Calculated properties

MACE-MPA-0 (machine-learned potential) predicts that TiCoPtGa in I-4m2 (at 4 GPa) (remark: without LO-TO splitting) has a top zone-centre optical mode of 245 cm-1.
Experimentally, MgSO4 (Pnma) has a highest zone-centre phonon of 1256 cm⁻¹ (powder, Raman spectroscopy). GGA-PBEsol gives MgSO₄ (anhydrous magnesium sulfate) in I4₁/amd (remark: without LO-TO splitting) a top zone-centre optical mode of 1130 cm-1.
PET-OMAD-S (machine-learned potential) predicts that Ga₃AlSb₄ in Amm2 (+2.4% uniaxial deformation along [001]) (remark: without LO-TO splitting) has a top zone-centre optical mode of 315 cm-1.
Measurements on InN (F-43m) find a highest zone-centre phonon of 457 cm⁻¹ (film, Raman scattering). vdW-DF3-opt2 predicts that zinc-blende indium mononitride (under an applied pressure of 5 GPa) (remark: without LO-TO splitting) has a top zone-centre optical mode of 471 cm-1.
PET-OMat-S (machine-learned potential) gives Ag₂MgZnAs₂ in P-4m2 (remark: without LO-TO splitting) a top zone-centre optical mode of 218 cm-1.
In experiments on BaSi2 (orthorhombic, Pnma), the highest zone-centre phonon is 486 cm⁻¹ (film, Raman microscopy). r²SCAN gives BaSi₂ (barium silicide) in P6/mmm (+1% uniaxial deformation along [11-20]) (remark: without LO-TO splitting) a top zone-centre optical mode of 426 cm-1.
r²SCAN predicts that CaO2 in C2/c (+2% uniaxial strain along [010]) (remark: without LO-TO splitting) has a top zone-centre optical mode of 891 cm-1.
Measurements on La2O3 (P-3m1) find a highest zone-centre phonon of 408 cm⁻¹ (single crystal, Raman spectroscopy). PBEsol+D3(BJ) gives hexagonal lanthanum sesquioxide in P-3m1 (remark: without LO-TO splitting) a top zone-centre optical mode of 448 cm-1.
PET-MAD-S 1.6 (machine-learned potential) predicts that PtS in P42/m (-4.5% uniaxial strain along [110], other dimensions held) (remark: without LO-TO splitting) has a top zone-centre optical mode of 468 cm-1.
PET-OMAD-S (machine-learned potential) gives D022 VNi3 in I4/mmm (+1.5% biaxial strain in the (001) plane, other dimensions held) (remark: without LO-TO splitting) a top zone-centre optical mode of 253 cm-1.
HSE predicts that TlCdRhCl₆ in P312 ((10-10)-plane biaxial strain: +1%) (remark: without LO-TO splitting) has a top zone-centre optical mode of 316 cm-1.
r²SCAN predicts that Cs2CaS2 in Ibam (remark: without LO-TO splitting) has a top zone-centre optical mode of 309 cm-1.
PET-OMat-S (machine-learned potential) predicts that Co₃NiCu₈ in P-3m1 (remark: without LO-TO splitting) has a top zone-centre optical mode of 267 cm-1.
GGA-PBEsol gives AgInCl₄ in I-4 (under an applied pressure of 1.5 GPa) (remark: without LO-TO splitting) a top zone-centre optical mode of 315 cm-1.
PET-OMat-S (machine-learned potential) gives Mg₆AgZn in I4/mmm (remark: without LO-TO splitting) a top zone-centre optical mode of 233 cm-1.
GGA-PBEsol gives Ti₂NbAu in P4/mmm (remark: without LO-TO splitting) a top zone-centre optical mode of 264 cm-1.
MACE-MPA-0 (machine-learned potential) predicts that Hf₂AsP in R3m (remark: without LO-TO splitting) has a top zone-centre optical mode of 299 cm-1.
r²SCAN gives Cd₇Sn in Fm-3m (cell parameters taken from Ag₇Sn) (remark: without LO-TO splitting) a top zone-centre optical mode of 204 cm-1.
GAM gives MgSc2Se4 in I-42m (on the lattice of MgAl2Se4) (remark: without LO-TO splitting) a top zone-centre optical mode of 329 cm-1.
r²SCAN gives L12 Fe3Ga in Pm-3m (-2% biaxial strain in the (001) plane) (remark: without LO-TO splitting) a top zone-centre optical mode of 319 cm-1.
rVV10 predicts that 2H-niobium(IV) selenide (remark: without LO-TO splitting) has a top zone-centre optical mode of 281 cm-1.
GGA-PBEsol predicts that W₄SiC₂P in P-6m2 (remark: without LO-TO splitting) has a top zone-centre optical mode of 646 cm-1.
PET-OMAD-S (machine-learned potential) predicts that Ge4SeTe3 in P4/mmm (remark: without LO-TO splitting) has a top zone-centre optical mode of 143 cm-1.
PET-MAD-S 1.6 (machine-learned potential) predicts that Cu₄Zr₂Se₃S₃ in Cm ((001)-plane biaxial strain: -4.5%) (remark: without LO-TO splitting) has a top zone-centre optical mode of 357 cm-1.
GGA-PBEsol predicts that TiIr in Cmmm ((001)-plane biaxial strain: -1.5%) (remark: without LO-TO splitting) has a top zone-centre optical mode of 320 cm-1.
PET-OMat-S (machine-learned potential) gives D022 vanadium trialuminide in I4/mmm (applied [100]–[001] shear of +2.25%) (remark: without LO-TO splitting) a top zone-centre optical mode of 384 cm-1.
GGA-PBEsol predicts that Sn4Ge7Si in P3m1 (remark: without LO-TO splitting) has a top zone-centre optical mode of 351 cm-1.
r²SCAN gives Sc2CoIn in P4/mmm (-1.5% biaxial strain in the (100) plane, other dimensions held) (remark: without LO-TO splitting) a top zone-centre optical mode of 276 cm-1.
GGA-PBEsol predicts that ZrAgGa5 in P4/mmm (remark: without LO-TO splitting) has a top zone-centre optical mode of 222 cm-1.
GGA-PBEsol gives In₃AlS₆ in R3 (remark: without LO-TO splitting) a top zone-centre optical mode of 353 cm-1.
GGA-PBEsol predicts that Mg3BN3 in P63/mmc (remark: without LO-TO splitting) has a top zone-centre optical mode of 1811 cm-1.
r²SCAN gives Ba₂OTe in P4/nmm (cell parameters taken from Sr₂OTe) (remark: doubtful: two programs disagree under PBEsol; without LO-TO splitting) a top zone-centre optical mode of 434 cm-1.